First-principles data

crystal & symmetry & system & theory & remark & result & measured \\
\hline
kotulskite (palladium monotelluride) & - & - & GGA-PBEsol & - & in-plane ρλ product 11.71 10⁻¹⁶ Ω m²; product of resistivity and electron mean free path along the c direction 6.674 10⁻¹⁶ Ω m² & - \\
CuNiAl$_3$ & P3m1 & - & EAM (force field) & - & Voigt–Reuss–Hill shear modulus 10.75 GPa; Hill-averaged Young's modulus 30.98 GPa; elastic stiffness c11 104.8 GPa; elastic stiffness c12 98.51 GPa; elastic stiffness c13 64.26 GPa; elastic stiffness c33 125.5 GPa & - \\
TiNbN$_2$ & P$\bar{6}$m2 & fixed TiMoN$_2$ cell & GGA-PBEsol & - & electronic density of states near the Fermi level (within about 0.2 eV) 0.571 states/eV per atom; Fermi velocity averaged over the Fermi surface 2.614 10⁵ m/s; unscreened plasma energy averaged over polarisation directions 3.640 eV; ab-plane unscreened plasma frequency 3.955 eV; free-carrier plasma energy in the c direction 2.911 eV; bulk resistivity × MFP, directional mean 11.73 10⁻¹⁶ Ω m² & Ti0.5Nb0.5N (alloy, Fm-3m): plasma energy 8.67 eV (film, ellipsometry), plasma energy 8.57 eV (film, ellipsometry) \\
fcc platinum & - & - & GGA-PBEsol & - & unit-cell parameter a 3.918 Å; density 21.55 g/cc; ⟨d$_{NN}$⟩ 2.770 Å; shortest center-to-vertex distance in the Pt coordination polyhedron 2.770 Å; maximum distance from Pt to its first-shell neighbors 2.770 Å & a = 3.92 Å (cubic), density 21.45 g/cm³ (native platinum) \\
alpha-NiS & P63/mmc & -2.4% uniaxial strain along [1-100], other dimensions held & r²SCAN & doubtful & Fermi velocity averaged over the Fermi surface 3.228 10⁵ m/s & - \\
Mo$_2$AsP & P$\bar{6}$m2 & - & PET-MAD-S 1.6 (machine-learned potential) & - & elastic stiffness c44 147.4 GPa; polycrystalline Poisson's ratio ν (Hill average) 0.205; polycrystalline longitudinal sound velocity 6.662 km/s; S-wave velocity of the polycrystalline material 4.058 km/s; Debye temperature from elastic constants 538.1 K & - \\
BaSr & P4/mmm & - & GGA-PBEsol & - & atomic volume 56.0 Å³ per atom & - \\
GaB3P4 & P-43m & - & GGA-PBEsol & - & density 3.476 g/cc; ⟨d$_{NN}$⟩ 2.041 Å; unit-cell parameter a 4.762 Å; mean nearest-neighbour (NN) distance of boron for a coordination number of 4 2.017 Å; mean nearest-neighbour (NN) distance of gallium for a coordination number of 4 2.211 Å & - \\
delafossite CuGaO2 & R-3m & +1.2% uniaxial strain along [0001] & DFT-LDA & - & strain energy per atom 2.163 meV/atom; uniaxial stress (tension positive) 5.356 GPa & - \\
ZnO & F-43m & +1% biaxial strain in the (001) plane & Tersoff (force field) & - & strain energy per atom 1.042 meV/atom; mean in-plane stress (negative in compression) 1.300 GPa & - \\
rocksalt zirconium nitride & - & -3% (001) biaxial strain & GGA-PBEsol & - & minimum optical phonon frequency ω$_{min}$ at the Γ point (imaginary modes negative) 466.1 1/cm; e-ph resistivity at 300 K (I ∥ ab) 8.449 μΩ·cm; phonon resistivity ρ$_{ph}$ parallel to c at T = 300 K 13.27 μΩ·cm; electron-phonon interaction constant lambda 0.673; conduction-electron mean free path at 300 K 6.970 nm & unstrained ZrN (Fm-3m): electron–phonon coupling constant 0.67; unstrained ZrN (fcc, Fm-3m): resistivity 21 μΩ cm; unstrained ZrN (rock-salt, Fm-3m): resistivity 13.6 μΩ cm (bulk, approximate) \\
AlGaP$_2$ & P$\bar{4}$m2 & - & GFN1-xTB (tight binding) & - & atomic volume 21.9 Å³ per atom & - \\
alpha-titanium & P6$_3$/mmc & -2.4% (0001) biaxial strain, out-of-plane dimension fixed & r²SCAN & without LO-TO splitting & highest-frequency Γ mode without LO–TO splitting 198 1/cm & - \\
KSnAs & P6$_3$mc & - & GGA-PBEsol & - & bulk modulus B$_0$ 27 GPa & - \\
MgCuO2 & R3m & - & MACE-MPA-0 (machine-learned potential) & - & minimum optical phonon frequency ω$_{min}$ at the Γ point (imaginary modes negative) 105.3 1/cm & - \\
rhombohedral KNbO3 & R3m & - & GGA-PBEsol & - & electron effective mass m* 0.65 mₑ & - \\
TlYS$_2$ & R$\bar{3}$m & - & DFT-LDA & without LO-TO splitting & highest-frequency Γ mode without LO–TO splitting 272 1/cm & - \\
TiSi$_2$C$_3$ & I$\bar{4}$m2 & +0.5% (001) biaxial strain & GGA-PBEsol & - & strain energy per atom 0.521 meV/atom; mean in-plane stress (negative in compression) 1.660 GPa & - \\
CaScSiH & P$\bar{6}$m2 & - & DFT-LDA & - & ΔE$_f$ -0.53 eV atom⁻¹ & - \\
rocksalt sodium bromide & - & +2% uniaxial strain parallel to [001] & MACE-MPA-0 (machine-learned potential) & - & strain energy per atom 1.059 meV/atom; uniaxial stress (tension positive) 0.588 GPa & - \\
hexagonal La2O2S & P-3m1 & - & rSCAN & - & orientationally averaged effective hole mass (harmonic average) 1.574 mₑ & - \\
InMgBi & P4/nmm & - & SevenNet-0 (machine-learned potential) & - & ΔE$_f$ -0.10 eV atom⁻¹ & - \\
In$_3$GaN$_4$ & R$\bar{3}$m & - & r²SCAN & - & electron effective mass m* 0.10 mₑ & - \\
BeZnSe2 & R3m & +0.5% biaxial strain in the (0001) plane & GGA-PBEsol & - & unit-cell parameter a 3.825 Å; c-axis lattice parameter 18.68 Å; density 4.890 g/cc; ⟨d$_{NN}$⟩ 2.280 Å; shortest center-to-vertex distance in the Be coordination polyhedron 2.209 Å; maximum distance from Be to its first-shell neighbors 2.306 Å & - \\